{"formula": "KScHf₂O₆", "sg": "Amm2", "xc": "HSEsol", "computed smallest direct gap [eV]": 5.487}
{"formula": "ScBiO₃", "sg": "Cc", "xc": "DFT-PBEsol", "computed smallest direct gap [eV]": 2.743}
{"formula": "ZrSiO₄", "sg": "C2", "xc": "PBEsol0", "computed smallest direct gap [eV]": 7.170}
{"formula": "ordered K₀.₇₅Li₀.₂₅Ge", "sg": "Pnma", "xc": "DFT-HSE06", "computed smallest direct gap [eV]": 1.785}
{"formula": "Pb₂ZrSnO₆", "sg": "P4/mmm", "xc": "HSE06@PBE", "computed smallest direct gap [eV]": 3.538}
{"formula": "CdI2-type MgI₂", "sg": "P3̄m1", "case": "+2.4% isotropic strain within the (0001) plane", "xc": "HSE06@PBE", "computed smallest direct gap [eV]": 4.374}
{"formula": "rosiaite-type PbSb₂O₆", "case": "+2.4% (101̄0) biaxial strain, out-of-plane dimension fixed", "xc": "HSE06@PBE", "computed smallest direct gap [eV]": 3.622}
{"formula": "TiO₂", "sg": "Fm3̄m", "case": "constrained to the ZrO₂ lattice", "xc": "DFT (LDA)", "computed smallest direct gap [eV]": 1.475, "measured": "unstrained TiO2 (anatase, I41/amd): smallest direct gap = 3.5 eV"}
{"formula": "CdH₂O₂", "sg": "P3̄m1", "case": "+1.5% [112̄0] uniaxial strain", "xc": "DFT (LDA)", "computed smallest direct gap [eV]": 1.918}
{"formula": "cubic perovskite PbSnO3", "sg": "Pm-3m", "case": "at 4 GPa, started as Pm-3m", "xc": "GW (G0W0 from PBE)", "computed smallest direct gap [eV]": 4.250, "measured": "PbSnO3 (Fd-3m) at ambient pressure: band gap = 2.8 eV (powder, UV-vis diffuse reflectance)"}
{"formula": "Sr₂HfSnO₆", "sg": "I4/m", "xc": "PBE0", "computed smallest direct gap [eV]": 6.619}
{"formula": "ordered PbS₀.₂₅Se₀.₅Te₀.₂₅", "sg": "C2/m", "case": "+2% strain along the [010] axis, no transverse cell relaxation", "xc": "GLLB-SC", "computed smallest direct gap [eV]": 1.045}
{"formula": "RbGeI₃", "sg": "Pm3̄m", "xc": "DFT-HSE06", "computed smallest direct gap [eV]": 0.491}
{"formula": "ordered Sc₀.₅Ga₀.₅N", "sg": "R3̄m", "case": "constrained to the ScAlN₂ lattice", "xc": "DFT-PBEsol", "computed smallest direct gap [eV]": 2.791}
{"formula": "LaBiIn₂O₆", "sg": "R32", "xc": "r²SCANh", "computed smallest direct gap [eV]": 3.036}
{"formula": "CdZn5O6", "sg": "P3m1", "case": "at 12 GPa", "xc": "WC", "computed smallest direct gap [eV]": 0.215}